AgAl5 in P2/m, monoclinic by LDA → calculated energy gap 0.00 eV
Tl3Br2I(11-20) slab in P-6m2, hexagonal, 6.8 Å thick film by r²SCAN → E_vac − E_VBM 5.42 eV
ordered Sn0.5Ge0.5O2 in Pc, monoclinic by PBEsol → cell volume per atom 16.9 Å³ per atom
Heusler VCo2Sn by PBE → lattice constant a 6.021 angstrom; vs experiment: a = 5.98 Å
In6PAs5 in P3m1, trigonal, substitutional Sb on the As site (Sb_{As}) (site 2 of 5), on 1 of 20 sublattice sites by PBEsol0 → calculated max. energy gap near EF 0.919 eV, calculated energy gap between occupied and unoccupied states 0.919 eV
NbSiC2 in P3m1, trigonal, substitutional In on the Nb site (In_{Nb}), on 1 of 9 sublattice sites by PBE (remark: doubtful: it includes the strain energy of another functional's geometry) → substitution energy 1.43 eV
fergusonite yttrium niobate(1 1 0) slab, 4.8 Å thick film by HSE06@PBE → conduction band minimum below the vacuum level 1.60 eV
Ga3As2Sb(1 0 0) slab in C2, monoclinic, 12.4 Å thick film by PBEsol → conduction band minimum below the vacuum level 4.12 eV
ZnO in F-43m, (110) surface, 4.9 Å film by HSE06@PBE → E_vac − E_VBM 7.41 eV; vs experiment: ZnO (P63mc): ionisation energy = 7.82 eV (photothreshold)
WCr2Si6 in C222 by HSE06 → calculated energy gap 1.18 eV
InAlNSb(11-20) slab in P3m1, trigonal, 7.8 Å thick film by r²SCAN (remark: doubtful: it includes the strain energy of another functional's geometry) → surface energy 0.18 J m⁻²
InGaAl2Se6 in P1, triclinic, neutral Se vacancy (V_{Se}) (site 2 of 6), 30-atom supercell, elemental reference states by PBEsol (remark: doubtful) → formation energy 1.36 eV